Computed values

formula & symmetry & case & experiment & theory & remark & volume [Å³/atom] \\
\hline
BaGa$_{2}$Te$_{4}$ & Cccm & - & - & AM05 & - & 35.2 \\
anatase titanium dioxide & I4$_{1}$/amd & - & volume 11.17 Å³/atom (diffraction) & DFT (PBEsol) & - & 11.3 \\
Ta$_{2}$WMo$_{6}$ & C2/m & - & - & hybrid DFT (HSE06) & - & 15.9 \\
PtTe2 & P21/c & - & PtTe2 (P-3m1): volume 24.43 Å³/atom (diffraction) & vdW-DF3-opt2 & - & 25.3 \\
ordered Ga$_{0.875}$Al$_{0.125}$Se$_{0.625}$S$_{0.375}$ & P3m1 & - & - & r²SCAN+D3(BJ) & - & 23.4 \\
Ta$_{8}$Ru & I4/mmm & (100)-plane biaxial strain: -1.5% & - & DFT (r2SCAN) & - & 17.3 \\
Pd$_{5}$NiGe$_{4}$ & Pm & - & - & hybrid DFT (HSE06) & - & 15.4 \\
AgInZnSiTe$_{4}$ & I$\bar{4}$ & - & - & hybrid DFT (HSE06) & - & 33.4 \\
HfZrTa$_{2}$NbC$_{5}$ & Imm2 & (001)-plane biaxial strain: +3% & - & DFT (PBEsol) & - & 12.0 \\
Ni$_{3}$AgSn$_{2}$Sb & Cm & (100)-plane biaxial strain: +1.5% & - & HISS & - & 17.2 \\
Ta$_{5}$Sb & P2/m & - & - & DFT (r2SCAN) & - & 18.4 \\
ordered Cd$_{0.5}$Hg$_{0.5}$Te$_{0.75}$S$_{0.25}$ & P1 & -2% uniaxial deformation along [001] & - & DFT (PBEsol) & doubtful: it relaxed to a cell whose proportions differ from the given one's by over 8% & 31.8 \\
Co$_{4}$Au$_{5}$In & P4/mmm & - & - & MACE-MPA-0 (machine-learned potential) & - & 15.8 \\
Sc$_{2}$MnAg & P4/mmm & - & - & DFT (PBEsol) & - & 17.3 \\
Pb$_{3}$Ge$_{2}$SSe$_{4}$ & R3m & - & - & DFT (r2SCAN) & - & 26.4 \\
Ni$_{4}$Cu$_{3}$In$_{3}$ & P2/m & - & - & DFT (r2SCAN) & - & 15.0 \\